compound, symmetry, case, functional, remark, result, lab value
NbSn4Ti, I4/mcm, "Mo replacing Nb, 1-in-4 replacement", DFT-r2SCAN, -, lattice constant a 6.916 Å; lattice constant c 11.24 Å; mean distance from the doped site to its 10 nearest neighbours 2.874 Å; change in volume per atom -1.084 %, -
Ni2CuBi4, P21/m, "Ag substituting for Cu, 1 in 4", DFT-PBEsol, -, lattice constant a 3.922 Å; lattice constant b 12.59 Å; lattice constant c 6.708 Å; mean distance from the doped site to its 2 nearest neighbours 2.515 Å; change in volume per atom 1.292 %, -
Y2Ge2O7, P43212, -, DFT-HSE06, -, lattice constant a 6.810 Å; lattice constant c 12.40 Å; density 5.024 g/cm³; mean distance to the nearest neighbour 1.834 Å; mean distance from Ge to its 4 nearest neighbours 1.754 Å, "a = 6.804, c = 12.376 Å (diffraction)"
BiRh2Te3, P-3, "Se replacing Te, 1-in-18 replacement", DFT-r2SCAN, "doubtful: the k-mesh, or the interpolation on it, may be too coarse", lattice constant a 7.754 Å; lattice constant c 5.791 Å; change in volume per atom 0.420 %, -
NbS, P-6m2, -, DFT-r2SCAN, -, lattice constant a 3.300 Å; lattice constant c 3.314 Å, "a = 3.32, c = 3.23 Å (WC type, S-poor, in equilibrium with Nb, X-ray powder diffraction)"
stannite-type CdCu2GeTe4, -, "Bi replacing Te, Bi doping level: 5%", DFT-r2SCAN, -, lattice constant a 6.184 Å; lattice constant c 12.01 Å; mean distance from the doped site to its 4 nearest neighbours 2.691 Å; change in volume per atom 0.205 %, -
CaGe2O7Ti, C2, "P replacing O (site 2 of 4), 1-in-21 replacement", DFT-r2SCAN, -, lattice constant a 6.894 Å; lattice constant b 8.532 Å; lattice constant c 4.903 Å; mean distance from the doped site to its nearest neighbour 2.176 Å; change in volume per atom 4.301 %, -
IrTa, Pmma, "Co replacing Ir (site 2 of 2), 1-in-12 replacement", DFT-r2SCAN, -, lattice constant a 13.72 Å; lattice constant b 2.857 Å; lattice constant c 4.814 Å; mean distance from the doped site to its 12 nearest neighbours 2.796 Å; change in volume per atom -0.819 %, -
GaRu3Ti2, P-3m1, -, DFT-r2SCAN, -, lattice constant a 4.304 Å; lattice constant c 10.52 Å; density 9.226 g/cm³; mean distance to the nearest neighbour 2.591 Å; shortest distance between two atoms 2.547 Å, -
HfZr3STe7, P3m1, -, rVV10, -, lattice constant a 3.973 Å; lattice constant c 26.61 Å, -
Ge7Mo3SiTa, Pm, "Hf replacing Mo (next to 9 Ge), 1-in-6 replacement", DFT-r2SCAN, -, lattice constant a 6.395 Å; lattice constant b 3.462 Å; lattice constant c 8.724 Å; mean distance from the doped site to its 9 nearest neighbours 2.755 Å; change in volume per atom 2.149 %, -
Hg4SSe3, Pmn21, "As replacing Se (site 1 of 2), 1-in-12 replacement", DFT-r2SCAN, -, lattice constant a 8.647 Å; lattice constant b 7.449 Å; lattice constant c 7.096 Å; mean distance from the doped site to its 4 nearest neighbours 2.562 Å; change in volume per atom -0.375 %, -
C54 Si2Ti, -, "Cd replacing Si, Cd doping level: 3.12%", DFT-r2SCAN, -, lattice constant a 4.806 Å; lattice constant b 8.271 Å; lattice constant c 8.568 Å; mean distance from the doped site to its 10 nearest neighbours 2.748 Å; change in volume per atom 1.608 %, -
TaSn4S7Se3, P3m1, "In substituting for Sn (site 3 of 4), 1 in 12", r²SCAN+D3(BJ), -, lattice constant a 3.641 Å; lattice constant c 30.21 Å; mean distance from the doped site to its 6 nearest neighbours 2.662 Å; change in volume per atom -0.218 %, -
Ta3WMn2, P4/mmm, -, DFT-r2SCAN, -, lattice constant a 3.107 Å; lattice constant c 9.391 Å; density 15.32 g/cm³; mean distance to the nearest neighbour 2.682 Å; shortest distance between two atoms 2.662 Å, -
Co8CuSc3, Cm, -, DFT-r2SCAN, -, lattice constant a 8.363 Å; lattice constant b 4.835 Å; lattice constant c 8.323 Å, -
Ca2Zn3, P4/mbm, "Cd substituting for Ca, 1 in 12", DFT-PBEsol, -, lattice constant a 6.894 Å; lattice constant c 4.588 Å; mean distance from the doped site to its 15 nearest neighbours 3.258 Å; change in volume per atom -3.231 %, -
LiSrBO3, P21/c, "Ca substituting for Sr, 1 in 4", DFT-r2SCAN, -, lattice constant a 6.482 Å; lattice constant b 6.592 Å; lattice constant c 7.730 Å; mean distance from the doped site to its 7 nearest neighbours 2.488 Å; change in volume per atom -1.985 %, -
PtPd9Bi2, P4/mmm, "Ni substituting for Pd (site 2 of 4), 1 in 18", DFT-r2SCAN, -, lattice constant a 4.027 Å; lattice constant c 12.04 Å; mean distance from the doped site to its 12 nearest neighbours 2.845 Å; change in volume per atom -1.005 %, -
F6PdSr, R-3, -, DFT-r2SCAN, -, lattice constant a 5.280 Å; lattice constant c 15.10 Å, -
Mo2Si8VW, Cmm2, -, DFT-r2SCAN, -, lattice constant a 4.508 Å; lattice constant b 7.802 Å; lattice constant c 9.001 Å; density 6.833 g/cm³; mean distance to the nearest neighbour 2.575 Å; shortest distance between two atoms 2.556 Å, -
Au3In4, C2/m, -, DFT-r2SCAN, -, lattice constant a 7.596 Å; lattice constant b 4.454 Å; lattice constant c 9.807 Å, -
HfNb2Ge, Cmcm, -, DFT-r2SCAN, -, lattice constant a 3.642 Å; lattice constant b 19.79 Å; lattice constant c 4.049 Å; density 9.943 g/cm³; mean distance to the nearest neighbour 2.745 Å; shortest distance between two atoms 2.726 Å, -
AsSc2Te, P63/mmc, -, DFT-r2SCAN, -, lattice constant a 3.976 Å; lattice constant c 13.35 Å, -
khatyrkite (Al2Cu), -, "Ni replacing Al, Ni doping level: 3.12%", DFT-r2SCAN, -, lattice constant a 6.003 Å; lattice constant c 4.749 Å; mean distance from the doped site to its 15 nearest neighbours 2.853 Å; change in volume per atom -0.948 %, -
Au4GeSb2Sn, Imma, -, DFT-PBEsol, -, lattice constant a 8.123 Å; lattice constant b 11.14 Å; lattice constant c 7.655 Å; density 11.73 g/cm³; mean distance to the nearest neighbour 2.736 Å; mean distance from Ge to its 6 nearest neighbours 2.688 Å, -
CdHg4Zn3Te8, Cmm2, "Cu substituting for Zn (site 2 of 2), 1 in 6", DFT-r2SCAN, -, lattice constant a 9.011 Å; lattice constant b 9.040 Å; lattice constant c 12.74 Å; mean distance from the doped site to its 4 nearest neighbours 2.601 Å; change in volume per atom -1.018 %, -
HfTi2Te6, -, "V substituting for Ti in a sheet, 1 in 8", DFT-r2SCAN, -, lattice constant a 6.675 Å; height between the outermost atoms 3.503 Å; mean distance from the doped site to its 6 nearest neighbours 2.811 Å; change in area per atom -1.120 %, -
Ti2TaCo3, P4/mmm, "Hf substituting for Ti, 1 in 8", DFT-PBEsol, -, lattice constant a 2.894 Å; lattice constant c 9.398 Å; mean distance from the doped site to its 8 nearest neighbours 2.568 Å; change in volume per atom 1.668 %, -
Sn2Si5Ge7, P1, "P substituting for Ge (site 2 of 7), 1 in 14", DFT-r2SCAN, -, lattice constant a 4.035 Å; lattice constant b 9.011 Å; lattice constant c 9.867 Å; mean distance from the doped site to its 4 nearest neighbours 2.463 Å; change in volume per atom -0.589 %, -
NiB, Cmcm, "Al substituting for Ni, 1 in 12", DFT-r2SCAN, -, lattice constant a 2.967 Å; lattice constant b 7.352 Å; lattice constant c 2.963 Å; mean distance from the doped site to its 7 nearest neighbours 2.229 Å; change in volume per atom 2.309 %, -
Al5As3GaP3, Pm, -, DFT-r2SCAN, -, lattice constant a 6.822 Å; lattice constant b 3.939 Å; lattice constant c 9.648 Å, -